| Formula | Symmetry | System | Functional | Remark | E<sub>f</sub> [eV atom⁻¹] | measured |
|---|---|---|---|---|---|---|
| LiTiPb2O6 | R3 | - | hybrid DFT (HSE06) | doubtful: it includes the strain energy of another functional's geometry | -1.68 | - |
| Sr<sub>2</sub>ScIn<sub>3</sub>O<sub>8</sub> | No. 166 | - | DFT (r2SCAN) | - | -2.52 | - |
| Sc-Ir-Ag-Al compound Sc2IrAgAl4 | Amm2 | - | SevenNet-0 (machine-learned potential) | - | -0.63 | - |
| Pb<sub>2</sub>CdSnSe<sub>4</sub> | No. 166 | - | SevenNet-l3i5 (machine-learned potential) | - | -0.51 | - |
| Pd2In | C2/m | - | r2SCAN+SOC | - | -0.56 | Pd2In (Pnma): formation enthalpy = -181.2 kJ/mol (powder, 320 K, liquid-tin solution calorimetry) |
| AuSn2Bi | P21/m | - | DFT (r2SCAN) | doubtful: it relaxed to a cell whose proportions differ from the given one's by over 8% | 0.06 | - |
| CaFe<sub>2</sub>BiO<sub>6</sub> | No. 146 | spins ferromagnetic | MS-B86bl | doubtful: it includes the strain energy of another functional's geometry | -1.47 | - |
| CoNi3Cu4 | Cmm2 | - | r2SCAN+rVV10 | - | 0.09 | - |
| PBr<sub>2</sub> | No. 2 | - | r2SCAN+D3(BJ) | - | -0.53 | - |
| Sr<sub>2</sub>CuPd<sub>3</sub>P<sub>4</sub> | No. 115 | - | DFT (r2SCAN) | - | -0.79 | - |
| TaMoNi<sub>12</sub>Ga<sub>2</sub> | No. 139 | - | DFT-PBEsol | - | -0.31 | - |
| rhombohedral LaGaO<sub>3</sub> | No. 167 | - | SevenNet-l3i5 (machine-learned potential) | - | -2.68 | - |
| V<sub>3</sub>MoCo<sub>3</sub>Al | No. 187 | - | hybrid DFT (HSE06) | doubtful: it includes the strain energy of another functional's geometry | 0.35 | - |
| Ru3RhCo3 | R3m | - | DFT-PBEsol | - | 0.16 | - |
| CdP2 | R3m | - | hybrid DFT (HSE06) | doubtful: it includes the strain energy of another functional's geometry | 0.10 | - |
| LaCr<sub>2</sub>SiGeC | No. 99 | - | DFT-PBEsol | - | -0.46 | - |